Crystal & Symmetry & System & Theory & Remark & Result & observed \\
\hline
ordered Ta$_{0.5}$Nb$_{0.5}$Sb & Imm2, orthorhombic & +1.6% biaxial strain in the (100) plane & PBEsol & - & atomic volume 20.9 Å³ per atom & - \\
CdHgBr$_2$I$_2$ & P$\bar{4}$m2, tetragonal & - & PBE+D3 & doubtful & orientationally averaged effective hole mass (harmonic average) 0.673 mₑ & - \\
Ge$_4$SSe$_2$Te & Pm, monoclinic & +1% biaxial strain in the (001) plane & rev-vdW-DF2 & - & first-shell S bond distance (max.) 2.534 angstrom; perpendicular strain ε$_⊥$ along the (001) normal -0.419 % & - \\
zinc-blende AlSb & - & on the lattice of GaSb & PBEsol & - & polycrystalline shear modulus in the Voigt-Reuss-Hill approximation 29.27 GPa; aggregate Young's modulus Y (VRH) 75.12 GPa; single-crystal elastic constant C11 84.48 GPa; single-crystal elastic constant C12 44.30 GPa; single-crystal elastic constant C44 37.67 GPa & unstrained AlSb (F-43m): shear modulus = 31.9 GPa, Young's modulus = 83 GPa (polycrystal, 298 K), C11 = 87.69 GPa (single crystal, 298 K), C44 = 40.8 GPa; unstrained AlSb (cubic ZnS structure, F-43m): C12 = 44.3 GPa \\
Sc$_2$YN$_3$ & Immm, orthorhombic & - & PBE & - & atomic volume 12.6 Å³ per atom & - \\
CoPdSi2Ge2 & R-3m & - & PBEsol & - & enthalpy of formation -0.34 eV/atom & - \\
BaCaMn2Bi4 & P4mm & - & WC & not the ground state; doubtful & electronic DOS in a window of about ±0.2 eV centered on the Fermi energy 0.652 states/eV per atom & - \\
ScCl3 & R-3 & - & LDA & - & calculated smallest direct gap 3.705 eV & - \\
PbHgSe$_2$ & - & atomically thin sheet & r2SCAN & doubtful & IP 6.10 eV & - \\
Sn4Ge4SeTe7 & Cm & -2.25% biaxial strain in the (100) plane & r2SCAN & - & first-shell Se bond distance (max.) 3.404 angstrom; perpendicular strain ε$_⊥$ along the (100) normal 3.458 % & - \\
LaScO$_3$ & R$\bar{3}$c, rhombohedral & at 2 GPa & LDA & - & ΔV/V$_0$ -1.108 % & - \\
ordered Ge$_{0.25}$Si$_{0.75}$C & P3m1, trigonal & at 20 GPa & revPBE & - & electron effective mass 0.47 mₑ & - \\
Ca$_3$P$_2$ & P$\bar{3}$m1, trigonal & - & PBEsol & - & length of lattice vector a 4.710 angstrom; c-axis length 6.581 angstrom; crystallographic density D$_x$ 2.393 g/cm^3; mean nearest-neighbor separation 2.864 angstrom; distance from calcium to the closest atom in its first coordination shell 2.808 angstrom; first-shell Ca bond distance (max.) 3.474 angstrom & Ca3P2 (phase not stated): density = 2.51 g/cm³ \\
SrPb$_3$ & Pm$\bar{3}$m, cubic & -2% biaxial strain in the (001) plane & r2SCAN & - & crystallographic density D$_x$ 9.559 g/cm^3; mean nearest-neighbor separation 3.471 angstrom; distance from lead to the closest atom in its first coordination shell 3.471 angstrom; first-shell Pb bond distance (max.) 3.544 angstrom; perpendicular strain ε$_⊥$ along the (001) normal 2.093 % & - \\
BaCaH4 & Pmn21 & - & SevenNet-l3i5 (machine-learned potential) & - & lowest optical phonon frequency at Γ (imaginary shown as negative) 49.14 cm-1 & - \\
WC-type TaN & - & at 12 GPa & LDA & - & electronic DOS in a window of about ±0.2 eV centered on the Fermi energy 0.038 states/eV per atom & - \\
SnZnO$_2$ & P4mm, tetragonal & - & PBEsol+D3(BJ) & doubtful & orientationally averaged effective hole mass (harmonic average) 1.073 mₑ & - \\
graphite (C) & P63/mmc & +3% biaxial strain in the (0001) plane & LDA & without LO-TO splitting & highest-frequency Γ mode without LO–TO splitting 1413 cm-1 & unstrained C (P63/mmc): highest zone-centre phonon = 1338 cm⁻¹ (polycrystal, UV Raman) \\
beta-quartz SiO$_2$ & - & - & SevenNet-0 (machine-learned potential) & - & ΔE relative to P41212 10.90 meV atom⁻¹ & - \\
PbSi$_9$ & I$\bar{4}$, tetragonal & - & r2SCAN & - & length of lattice vector a 8.798 angstrom; c-axis length 5.577 angstrom; crystallographic density D$_x$ 3.539 g/cm^3; mean nearest-neighbor separation 2.383 angstrom; distance from lead to the closest atom in its first coordination shell 2.629 angstrom; first-shell Pb bond distance (max.) 2.629 angstrom & - \\
CePdGa6 & P4/mmm & - & PBE & - & calculated energy band gap 0.00 eV & - \\
PbBF$_4$I & F$\bar{4}$3m, cubic & - & HSE06 & - & calculated smallest direct gap 3.736 eV & - \\
AuCl & I4/mmm, tetragonal & - & optB88-vdW & - & electronic DOS in a window of about ±0.2 eV centered on the Fermi energy 0.355 states/eV per atom; mean carrier speed at the Fermi energy 5.575 10⁵ m/s & - \\
Sc$_3$YIn$_2$Ga$_3$N$_9$ & P31m, trigonal & on the lattice of Sc3YIn2Al3N9 & PBEsol & - & mean nearest-neighbor separation 2.156 angstrom; mean bond length between the Ga site and its 6 nearest neighbours 2.150 angstrom & - \\